First-principles data

Calculations on hcp Ag in P63/mmc (+1% biaxial strain in the (11-20) plane) with PET-OMat-S (machine-learned potential) yield a volume of 18.0 Å³/atom. Experimentally, unstrained Ag (P63/mmc) has a volume of 17.81 Å³/atom (diffraction). Calculations on trigonal In₈N₅P₃ in P3m1 with PBEsol yield a lowest optical phonon at the zone centre (negative if imaginary) of 27.88 cm⁻¹. Calculations on tetragonal Fe-Ir compound FeIr₃ in P4/mmm (+2.25% biaxial strain in the (001) plane) with vdW-DF-C09 yield a theoretical band gap of 0.00 eV. Calculations on tetragonal AuLa₂LiO₂Te₂ in P4̄m2 with PBEsol yield a volume of 20.9 Å³/atom. Calculations on tetragonal calcium cobalt silicide (CaCo₂Si₂) in I4/mmm (+1.2% biaxial strain in the (001) plane) with r2SCAN yield a lowest optical phonon at the zone centre (negative if imaginary) of 211.3 cm⁻¹. With PBEsol, we obtain for rhombohedral CdCa₂SO₆ in R3̄ a hole mass (harmonic mean over directions) of 2.430 m_e, a shear modulus (Hill average) of 38.97 GPa, a Young's modulus (Hill average) of 107.0 GPa, a Poisson's ratio (Hill average) of 0.373 and a longitudinal speed of sound in a polycrystal of 6.317 km/s. Calculations on tetragonal NbSbP₂O₁₀ in P4mm with AK13 (remark: doubtful) yield a hole mass (harmonic mean over directions) of 3.169 m_e. With HSE06, we obtain for trigonal ytterbium indium antimonide (YbIn₂Sb₂) in P3̄m1 a theoretical band gap of 0.00 eV.